Calculated properties

DFT (PBEsol) predicts that C4 Ni1 S8 Ta8 (R-3m) ((0001) biaxial strain, ε = +1%) has a net moment of 0.0 μB/atom.

DFT-LDA gives MnPt3Ni4 (P4/mmm) (remark: not the ground state; doubtful: the cell isn't fully relaxed) a net moment of 0.3 μB/atom.

PBEsol+SOC predicts that Cd2 Mn1 Zn4 (I4/mmm) (remark: not the ground state) has a net moment of 0.3 μB/atom.

TASK gives Mn2AlB2 MAB phase (Cmmm) (+1.2% biaxial strain in the (001) plane) a net moment of 1.0 μB/atom.

r2SCAN+D3(BJ) gives C4H12Br4FeAs (F-43m) (at 2 gigapascals) a net moment of 0.2 μB/atom.

OFR2 gives Co5 Ir1 (P4/mmm) a net moment of 1.4 μB/atom.

DFT (PBEsol) predicts that Rb5RhTeO2 (P4/mmm) (on the lattice of Rb5RhSeO2) has a net moment of 0.2 μB/atom.

Measurements on FeBr2 (P-3m1) find a saturation moment per atom of 1.416 μB (in a saturating field, 4.2 K, magnetization above the metamagnetic transition at 3.15 T). HSE06 hybrid DFT gives CdI2-type iron(II) bromide (P-3m1) (uud spin arrangement) a net moment of 0.4 μB/atom.

DFT (PBEsol) gives Fe4 Mn1 V5 (P4/mmm) ((001) biaxial strain, ε = +3%) a net moment of 0.3 μB/atom.

r2SCAN meta-GGA gives Fe2PdAl2B2 (Cmmm) (-2.4% biaxial strain in the (001) plane, other dimensions held) a net moment of 0.4 μB/atom.

AM05 predicts that Co3 Cu1 (P63/mmc) has a net moment of 1.3 μB/atom.

DFT-LDA gives Fe4Pt4Ni (I4/mmm) a net moment of 1.4 μB/atom.